First-principles data

r²SCAN+rVV10 run on IrCuSb (P63/mmc) finished: density = 12.94 g/cm³, cohesive energy = 4.65 eV/atom, states at Fermi level = 0.47 per eV per atom
HSE06 with spin-orbit coupling run on PtGeSe (P213) finished: excess of the least direct gap over the band gap by HSE06 with spin-orbit coupling = 0.43 eV, narrowing of HSE06's band gap by spin-orbit coupling = -0.02 eV
r2SCAN run on Fe₂NiPt (P4/mmm, No. 123) finished: theoretical band gap = 0.00 eV
PBE0 run on BaBi₂Mg₄Sn (R-3m, No. 166) finished: formation energy = -0.59 eV per atom
PBEsol run on VW (Cmmm, No. 65) finished: density = 13.71 g/cm³, energy above competing phases = -1 meV/atom, states at Fermi level = 0.76 per eV per atom
r2SCAN run on BaKMoO₆Y(100) surface (F-43m, No. 216) finished: surface energy = 1.01 J/m²
r²SCAN+rVV10, from the Fermi surface run on BiSe₂Ta (P-6m2, No. 187) finished: mean plasma frequency = 4.94 eV
HSE06 run on SbSiTe₃ (R-3, No. 148) finished: volume = 34.9 Å³ per atom
HSE06 run on Al₃As₄Tl (I-42m, No. 121) finished: theoretical least direct gap = 1.64 eV
r2SCAN run on MgGa2O4 (Pnma) finished: volume = 9.4 Å³ per atom
r2SCAN run on SnTe₃Zr(110) surface (Fddd, No. 70) finished: surface energy = 0.20 J/m²
r²SCAN+rVV10 run on F₉Ge₄O₃ (R3, No. 146) finished: volume = 12.3 Å³ per atom
r2SCAN run on Al₂GaO₆Sc (Pna2₁, No. 33) finished: density-of-states mass of the electrons = 0.48 mₑ, density-of-states mass of the holes = 7.97 mₑ, electrons' least distance to the next band, among the states near their edge = 0.73 eV, electron mass in the lightest direction = 0.48 mₑ, electron mass in the heaviest direction = 0.50 mₑ, distance from the electrons' edge to the other spin's = 0.00 eV
HSE06 run on BiLa₂O₁₂V₃ (C2/c, No. 15), temperature: 300 finished: lattice thermal conductivity along c at 300 K by the Boltzmann equation in HSE06 = 1.41 W/(m K)
HSE06 run on O₄RaRu (Pnma, No. 62) finished: theoretical least direct gap = 2.47 eV, theoretical band gap with spin-orbit coupling = 2.40 eV
HSE06 with spin-orbit coupling where it matters, at 300 K run on Sr3PbO4 (Pm-3m) finished: density-of-states mass of the holes in HSE06 = 0.14 mₑ
a fit to the RPA's screening (on r²SCAN's bands) run on CsSbAs (C2/m) finished: inverse range of the screening = 1.11 Å⁻¹
derived from AMSET without the carriers' screening of phonons (r²SCAN's bands fitted to HSE06's, with spin-orbit coupling), and from the phonons' Boltzmann equation (r²SCAN) run on As₄CuGaSi₂ (I-42m, No. 121), temperature: 300 finished: peak figure of merit with holes at 600 K for the lattice scaled from 300 K = 0.22
HSE06 run on Mg4ZnSeS4 (R3m) finished: theoretical least direct gap = 3.25 eV, theoretical band gap with spin-orbit coupling = 3.11 eV, density = 2.69 g/cm³, energy above competing phases = 22 meV/atom
r2SCAN run on VBO4 (I41/amd) finished: shear modulus = 180 GPa, Young's modulus = 445 GPa
r2SCAN run on Be₃Co₄Ti (Im-3m, No. 229) finished: formation energy = -0.19 eV per atom
HSE06 run on O₁₀Sn₃Ti₂ (Cmm2, No. 35) finished: magnetic moment = 0.00 μB per atom
LDA run on CoNi2Sb3 (R-3c) finished: magnetic moment = 0.00 μB per atom
optB86b-vdW run on Po2Te (P3112) finished: formation energy = 0.00 eV per atom
r²SCANh run on V2O5 (P21/c) finished: volume = 13.4 Å³ per atom; vs expt.: V2O5 (Pmmn): volume 12.91 Å³/atom (diffraction)
r²SCAN+rVV10 run on AlSbTeZn (P3m1, No. 156) finished: volume = 28.7 Å³ per atom
r2SCAN run on Mg2In (P-62m), (10-10) surface finished: work function = 3.93 eV
Boltzmann equation in r²SCAN run on BiLaO₆Te (P2₁2₁2₁, No. 19), temperature: 300 finished: mean lattice thermal conductivity in r2SCAN at 300 K = 1.38 W/(m K), lattice thermal conductivity in its worst direction at 300 K by the Boltzmann equation in r2SCAN = 1.28 W/(m K), ratio of the best direction's lattice thermal conductivity to the worst's at 300 K by the Boltzmann equation in r2SCAN = 1.13, mean width of the phonons, as a share of their frequency, in r2SCAN at 300 K = 3.0 %, share of the lattice thermal conductivity that is tunnelling between modes at 300 K by the Boltzmann equation in r2SCAN = 29.26 %
r2SCAN run on KNbO3 (Cc) finished: electronic permittivity = 4.35, lowest optical vibration at Γ = 63 cm⁻¹, highest vibration at Γ, with the longitudinal shift = 857 cm⁻¹, mean frequency of the polar vibrations = 114 cm⁻¹; vs expt.: KNbO3 (Amm2): electronic permittivity 4.69
HSE06, on the structure from r²SCAN+U run on rhombohedral BiFeO3 (R3c) finished: electronic permittivity in HSE06 = 6.31
r2SCAN run on MoReTc₂ (P4₂/mmc, No. 131) finished: bulk modulus = 320 GPa
r2SCAN run on RaTaNbSe4 (Pm) finished: free path beyond which half of the heat is carried at 300 K by the Boltzmann equation in r2SCAN = 22.8 nm, share of the heat-carrying phonons' scattering that is by four-phonon collisions at 300 K by the Boltzmann equation in r2SCAN = 5.0 %